First-principles data

crystal & symmetry & case & method & remark & result & measured \\
\hline
wurtzite GaN & - & at 8 GPa & GGA-PBEsol & - & lowest zone-center optical phonon frequency (negative if imaginary) 134.2 cm⁻¹; orientation-averaged phonon thermal conductivity at 300 K 276.6 W m⁻¹ K⁻¹; in-plane (⊥ c) lattice thermal conductivity at 300 K 279.7 W m⁻¹ K⁻¹; lattice thermal conductivity parallel to c (300 K) 270.5 W m⁻¹ K⁻¹; lattice thermal conductivity (κ$_{xx}$ + κ$_{yy}$ + κ$_{zz}$)/3 at 300 K with one isotope per element 370.9 W m⁻¹ K⁻¹ & GaN (P63mc): thermal conductivity = 2 W/(cm K), or 200 W/(m K) (single crystal, 1e+18 carriers per cm³, in the basal plane, 298 K, n-type, laser flash), thermal conductivity = 2 W/(cm K) (single crystal, 1e+18 carriers per cm³, along c, 298 K, n-type, laser flash); GaN (P63mc) at ambient pressure: thermal conductivity = 2 W/(cm K) (300 K) \\
antifluorite Ir$_2$P & - & - & GGA-PBEsol & - & density of states within about 0.2 eV of the Fermi energy 0.300 states/eV per atom; average Fermi velocity 9.885 10⁵ m/s; isotropically averaged Drude plasma energy 7.822 eV; ρ$_{0λ}$ averaged over transport directions 9.141 10⁻¹⁶ Ω m² & - \\
Tl$_3$Ca & Pm$\bar{3}$m & - & PET-OMAD-S (machine-learned potential) & - & average volume per atom 27.0 Å3/atom & volume = 27.54 Å³/atom (diffraction) \\
wurtzite ZnO & P6$_3$mc & +2.4% biaxial strain in the (0001) plane & HSE06@PBE & - & computed minimum direct band gap 2.579 eV & unstrained ZnO (P63mc): band gap = 3.2 eV (300 K) \\
Li$_2$CN$_2$ & I4/mmm & +1% uniaxial strain along [001] & GGA-PBEsol & - & m$_e$* 0.72 m_0 & - \\
V$_3$Sb & Pm$\bar{3}$n & on the lattice of Nb3Sb & GGA-PBE & without LO-TO splitting & maximum zone-center phonon frequency (no LO-TO splitting) 162 cm⁻¹ & - \\
VTi$_2$CN$_2$ & I4/mmm & - & GGA-PBEsol & - & incompressibility 303 GPa & - \\
sphalerite-type CdTe & - & +1.5% biaxial strain in the (001) plane & GGA-PBEsol & - & average volume per atom 34.5 Å3/atom & unstrained CdTe (F-43m): volume = 34.01 Å³/atom (diffraction) \\
Ni$_2$CaP$_2$ & I4/mmm & - & LDA & - & average volume per atom 13.4 Å3/atom & - \\
hcp Zn & P63/mmc & -2.4% biaxial strain in the (0001) plane & GGA-PBE & - & density of states within about 0.2 eV of the Fermi energy 0.198 states/eV per atom; isotropically averaged Drude plasma energy 9.033 eV; intraband plasma energy for polarisation parallel to the basal plane 8.529 eV; c-axis Drude plasma frequency 9.966 eV; ρ$_{0λ}$ averaged over transport directions 9.454 10⁻¹⁶ Ω m²; basal-plane resistivity scaling figure of merit (ρ$_{0λ}$) 10.03 10⁻¹⁶ Ω m² & unstrained Zn (P63/mmc): plasma energy = 10.01 eV, plasma energy = 10 eV \\
rhombohedral GeTe & - & -3% uniaxial strain along [1-100] & SCAN & - & average volume per atom 26.1 Å3/atom & unstrained GeTe (Fm-3m): volume = 26.81 Å³/atom (diffraction) \\
CaBGeH & P3m1 & - & GGA-PBEsol & - & elastic stiffness constant C$_{33}$ 112.3 GPa; elastic stiffness constant C$_{44}$ 62.51 GPa; Poisson's ratio (Hill) 0.170; polycrystalline longitudinal elastic wave velocity v$_l$ 6.567 km/s; aggregate shear-wave velocity V$_S$ 4.142 km/s; θ$_D$^el 576.6 K & - \\
TiWTaAl & F-43m & - & PET-OMAD-S (machine-learned potential) & - & heat of formation -0.09 eV atom⁻¹ & - \\
ordered In$_{0.5}$Al$_{0.5}$Sb & P$\bar{4}$m2 & - & r²SCAN & - & computed electronic band gap 0.93 eV & - \\
ordered Hf$_{0.5}$Zr$_{0.25}$Ti$_{0.25}$N & I$\bar{4}$m2 & - & RPBE & - & heat of formation -1.54 eV atom⁻¹ & - \\
TiY$_3$N$_4$ & Pm$\bar{3}$m & - & GGA-PBE & - & heat of formation -1.56 eV atom⁻¹ & - \\
ordered Ga$_{0.5}$Al$_{0.5}$As & I$\bar{4}$2d & on the lattice of GaAlP2 & GGA-PBEsol & - & computed minimum direct band gap 1.107 eV & - \\
ZrTaC2 & R-3m & - & GGA-PBEsol & - & incompressibility 289 GPa & - \\
antifluorite K2O & Fm-3m & - & GGA-PBE & - & average volume per atom 22.7 Å3/atom & volume = 22.22 Å³/atom (diffraction) \\
galena (PbS) & Fm-3m & - & PET-OMAD-S (machine-learned potential) & - & average volume per atom 25.7 Å3/atom & volume = 25.98 Å³/atom (200 K, diffraction) \\
ordered In$_{0.5}$Ga$_{0.5}$P & R$\bar{3}$m & - & GGA-PBE & - & density of states within about 0.2 eV of the Fermi energy 0.576 states/eV per atom; average Fermi velocity 6.749 10⁵ m/s & - \\
MgNa$_5$ & P$\bar{6}$2m & - & PET-OMAD-S (machine-learned potential) & - & aggregate shear-wave velocity V$_S$ 1.853 km/s; θ$_D$^el 192.8 K & - \\
B2 MgAg & Pm-3m & +4.5% biaxial strain in the (001) plane, other dimensions held & EAM (force field) & - & lowest zone-center optical phonon frequency (negative if imaginary) 188.6 cm⁻¹ & - \\
ordered Ga$_{0.5}$Al$_{0.5}$N & R$\bar{3}$m & -0.8% uniaxial strain along [0001] & HSE06@PBE & - & computed minimum direct band gap 4.203 eV & - \\